Formula, Symmetry, Case, Theory, Remark, Result, measured
CaLa2Zn, P4mm, "neutral La vacancy (13-fold site), 32-atom cell, from the pure elements", DFT (r2SCAN), doubtful, formation energy E_f 1.59 eV, -
wolframite-type TaScO4, -, "Cr_Sc center, sublattice concentration 1/4", r2SCAN+rVV10, -, substitutional energy 4.09 eV, -
Sb2SeTe2, P-1, -, PET-OMAD-S+D3(BJ) (machine-learned potential), -, bulk modulus B 48 GPa, "Sb2SeTe2 (R-3m): bulk modulus 44 GPa (powder, high-pressure X-ray diffraction)"
AgZnGaSe3, Cm, "(010) surface, 8.0 Å film", DFT (r2SCAN), -, electron affinity (EA) 3.90 eV, -
Al3InP2As2, Amm2, "v_As[0] center (next to 2 Al and 2 In), cell size N_atoms = 32", hybrid DFT (HSE06), "doubtful: the moment doesn't fit the electron count, so bands are partly filled on this k-mesh", computed largest E_g near the Fermi energy 1.194 eV; computed energy gap between occupied and unoccupied states 0.000 eV; net spin magnetic moment per cell 0.750 Bohr magnetons; maximum local spin moment 0.063 Bohr magnetons, -
Zr2Y3N4, P-3m1, "Nb_Zr center, sublattice concentration 1/8", DFT (r2SCAN), -, "a 3.352 Å; c lattice constant 14.00 Å; doped-site bond distance d_avg, averaged over the 6 nearest neighbours 2.298 Å; volume change per atom -0.698 %", -
Ir3Ru, P6_3/mmc, "Pd_Ir center, sublattice concentration 1/18", hybrid DFT (HSE06), -, substitutional energy 0.58 eV, -
Hf2S2SeTe, Pm, "sheet, 2 layers", DFT (LDA), doubtful, E_vac − E_F 5.36 eV, -